Q: What does B3LYP give for perovskite KZnF3 in Pm-3m?
A: The polycrystalline shear modulus G is 35.4 GPa, the Young's modulus of a randomly oriented polycrystal is 91.8 GPa, the polycrystalline Poisson's ratio ν is 0.296, the C11 is 124 GPa, the C12 is 50.7 GPa and the C13 is 50.7 GPa.
When it is measured, the shear modulus is 39.2 GPa (perovskite, 295 K, Hill average of measured single-crystal constants, ultrasonic pulse), the Poisson's ratio is 0.289 (perovskite, 295 K, Hill average of measured single-crystal constants, ultrasonic pulse), the C11 is 134.5 GPa and the C12 is 52.7 GPa.

Q: What does HSE06+D3 give for orthorhombic K3SbS4?
A: The calculated band gap is 3.5 eV.

Task: estimate the vdW-DF-cx result for NaSb in P2_1/c.
Answer: a-axis lattice constant 6.743 Å, lattice parameter b 6.368 Å, c-axis lattice parameter 12.409 Å and β angle 117.04 deg
Experimentally, NaSb (P21/c) has a = 6.8, b = 6.34, c = 12.48 Å (experimental cell quoted from Crystal Structures 1, on the paper's own axes).

Q: What does CAM-B3LYP give for SmBiW2O9 in Pnma (structure relaxed at the r²SCAN level) (remark: 4f levels left out)?
A: The calculated band gap is 7.3 eV.

Task: estimate the vdW-DF-cx result for monticellite (CaMgSiO4) in Pnma.
Answer: B0 105 GPa
When it is measured, the bulk modulus is 113 GPa (monticellite, 300 K).

Q: What does vdW-DF-cx give for fluorite ZrO2?
A: The heat of formation is -3.5 eV per atom.
Measurements on ZrO2 (monoclinic, P21/c) find a formation enthalpy of -263.1 kcal/mol (298 K).

Q: What does rVV10 give for C14 TiMn2?
A: The heat of formation is -0.3 eV per atom.
Experimentally, TiMn2 (P63/mmc) has a formation enthalpy of -86.75 kJ/mol, or -0.2997 eV/atom (298 K, drop calorimetry).

Q: What does HSEsol give for Heusler Co2MnSi in Fm-3m?
A: The heat of formation is -0.4 eV per atom.
As measured, Co2MnSi (Fm-3m) has a formation enthalpy of -169 kJ/mol (at 298 K, by direct synthesis calorimetry).